We ran r²SCAN-L on rock-salt barium sulphide and found that its lattice parameter a is 6.397 angstrom. When it is measured, a = 6.39 Å (rock salt).

When monoclinic InKS2 (C2/c) is calculated with revPBE, the lattice parameter a is 11.372 angstrom, the b-axis lattice constant is 11.371 angstrom, the lattice parameter c is 15.569 angstrom and the unit-cell angle β is 100.62 °.

We ran r²SCAN0 on vysotskite (palladium(II) sulfide) (P4_2/m) and found that its calculated lowest direct bandgap is 1.89 eV. As measured, it has a band gap of 1.6 eV (approximate, n-type).

When trigonal Br9Rb3Sb2 (P-3m1) is calculated with HSE06+D3, the atomic volume is 34.9 Å³/atom. In experiments on it, the volume is 37.89 Å³/atom (diffraction).

When rock-salt potassium bromide is calculated with vdW-DF-cx, the shear modulus (isotropic average) is 8.04 GPa, the isotropic Young's modulus is 20.4 GPa, the ν_iso is 0.265, the stiffness matrix element C11 is 36.5 GPa, the stiffness matrix element C12 is 3.4 GPa and the stiffness matrix element C13 is 3.4 GPa. When it is measured, the shear modulus is 7.2 GPa (rocksalt), the Young's modulus is 26.9 GPa (cubic, single crystal), the Poisson's ratio is 0.275 (rock salt, 300 K, Hill average of single-crystal constants, ultrasonic pulse), the C11 is 34.68 GPa (cubic, single crystal, 298 K) and the C12 is 5.8 GPa (adiabatic).

When Ru3Sn7 (Im-3m) is calculated with MS2, the atomic volume is 20.8 Å³/atom. In the lab, Ru3Sn7 (Im-3m) shows a volume of 20.46 Å³/atom (293 K, diffraction).

When A15 Mo3Si (Pm-3n) is calculated with rev-vdW-DF2, the lattice parameter a is 4.890 angstrom. In experiments on it, a = 4.89 Å.

When Bi12TiO20 (I23) is calculated with vdW-DF3-opt2, the atomic volume is 16.1 Å³/atom. Experiment gives Bi12TiO20 (I23) a volume of 16.09 Å³/atom (293 K, diffraction).

We ran PET-OMat (a learned potential that was trained on PBE), at its own relaxed structure and not DFT's on D022 VAl3 (I4/mmm) and found that its E_form is -0.28 eV/atom. When it is measured, the formation enthalpy is -111 kJ/mol (at 298 K, by calorimetry).

When β-Ti3Au (Pm-3n) is calculated with optB88-vdW, the net spin moment is 0.00 μB per atom.

We ran r²SCANh on cubic Cu3LiS4Ti (P-43m) and found that its calculated energy gap is 2.41 eV. Experimentally, Cu3LiS4Ti (P-43m) has a band gap of 2.23 eV (powder, diffuse reflectance).

When rhombohedral silver tantalate (R3c) (at the r²SCAN equilibrium geometry) is calculated with HISS, the calculated lowest direct bandgap is 4.29 eV.

We ran B3LYP on orthorhombic lanthanum indate (at the r²SCAN equilibrium geometry) and found that its calculated energy gap is 4.64 eV.

When orthorhombic Cs2CuNbSe4 (Fddd) is calculated with PBE+D3, the E_form is -0.93 eV/atom.

When spinel MnCr2S4 (Fd-3m) is calculated with PBE0, the calculated lowest direct bandgap is 3.23 eV.

When Sr2SnSe5 (P21212) (on the r2SCAN+rVV10 structure) is calculated with G0W0 from HSE06, the calculated energy gap is 2.22 eV.

When iridarsenite (iridium diarsenide) is calculated with OFR2, the atomic volume is 17.5 Å³/atom. Experimentally, it has a volume of 17.34 Å³/atom (diffraction).

We ran HSE06 with spin-orbit coupling on SrAl2O4 (P21) (on the r2SCAN structure) and found that its calculated lowest direct bandgap is 6.04 eV. Measurements on it find a band gap of 6.5 eV.

We ran SCAN on rock-salt sodium bromide (Fm-3m) and found that its calculated energy gap is 5.00 eV. When it is measured, the band gap is 7.5 eV (NaCl structure).

When rock-salt manganese monoxide (Fm-3m) is calculated with DFT-r2SCAN, the calculated lowest direct bandgap is 2.35 eV.

We ran PBE0 on Cs2MgGe3Se8 (P212121) and found that its calculated lowest direct bandgap is 3.34 eV. As measured, it has a band gap of 2.04 eV (orthorhombic).

We ran G0W0 from r²SCAN, plus r²SCAN's shift by spin-orbit coupling on LaPO4 (P21/c) (on the r2SCAN structure) and found that its calculated lowest direct bandgap is 9.16 eV. As measured, it has an optical gap of 8.0 eV (host exciton creation energy near 10 K).

We ran r²SCAN0 on delafossite CrO2Pd and found that its stiffness matrix element C33 is 609 GPa, its stiffness matrix element C44 is 52.1 GPa and its stiffness matrix element C66 is 91.4 GPa.

We ran LAK on rock-salt ScN (Fm-3m) and found that its atomic volume is 11.6 Å³/atom. When it is measured, the volume is 11.46 Å³/atom (diffraction).

When monoclinic Br2LaS2Sb (P2_1/c) is calculated with r²SCAN+rVV10, the atomic volume is 28.2 Å³/atom. Measurements on Br2LaS2Sb (P21/c) find a volume of 28.48 Å³/atom (diffraction).

We ran PBE0 on orthorhombic barium zinc fluoride (Cmc2_1) and found that its ε_s is 13.0.

When L21 InPd2Zr is calculated with DFT-r2SCAN, the binding energy per atom relative to free atoms is 4.82 eV/atom.

We ran BEEF-vdW on CsCl-type cesium iodide and found that its bulk elastic modulus is 9 GPa. In experiments on it, the bulk modulus is 11.9 GPa (B2 (CsCl-type)).

We ran optB86b-vdW on orthorhombic CdEuGeS4 (Ama2) and found that its E_form is -1.03 eV/atom.

When chalcopyrite cadmium silicon arsenide is calculated with HSEsol, the ε_s is 12.7.

When 2H-molybdenum diselenide (using the r2SCAN-rVV10 relaxed structure) is calculated with r²SCAN0, the calculated energy gap is 2.15 eV. In experiments on it, the band gap is 1.1 eV (2H, indirect, bulk).

When K4Nb2S11 (Pca21) is calculated with MS2, the atomic volume is 26.6 Å³/atom. Measurements on K4Nb2S11 (Pca21) find a volume of 25.87 Å³/atom (293 K, diffraction).